DFT results

V₂CoPd in P4/mmm by DFT-r2SCAN => ΔH_f -0.15 eV/atom
LiPaF₆ in R-3 by DFT-r2SCAN => ΔH_f -3.84 eV/atom
Pd₅Zn₂In in Pbam by DFT-r2SCAN => ΔH_f -0.52 eV/atom
WRu₃ in Pm-3m by DFT-r2SCAN => ΔH_f -0.01 eV/atom
Li₅PuO₆ in C2/m by DFT-r2SCAN => ΔH_f -2.36 eV/atom
Pd₆CuZn in P4/mmm by DFT-r2SCAN => ΔH_f -0.19 eV/atom
PdSe₂Br in P2/m by DFT-r2SCAN => ΔH_f -0.33 eV/atom
Fe₁₂Ge₃As₂ in R32 by DFT-r2SCAN => ΔH_f 0.01 eV/atom
PtSi in Cmcm by DFT-r2SCAN => ΔH_f -0.62 eV/atom; vs observed: PtSi (Pnma): formation enthalpy = -120 kJ/mol (298.15 K)
C₁₃H₇ClN₂O₂ in P-1 by r2SCAN+rVV10 => ΔH_f -0.13 eV/atom
BaAu₆Sb₂ in P4/mmm by DFT-r2SCAN => ΔH_f -0.31 eV/atom
OsCl₃ in R-3m by r2SCAN+rVV10 => ΔH_f -0.59 eV/atom; vs observed: OsCl3 (phase not stated): formation enthalpy = -190.4 kJ/mol (298 K)
BaGa2Te2S2 in Cccm by r2SCAN+rVV10 => ΔH_f -1.12 eV/atom
Ni₂AgSn₄ in R-3m by DFT-r2SCAN => ΔH_f -0.11 eV/atom
LiCa₂AlSi₂ in Ibam by DFT-r2SCAN => ΔH_f -0.51 eV/atom
RaSrO₂ in R-3m by DFT-r2SCAN => ΔH_f -2.70 eV/atom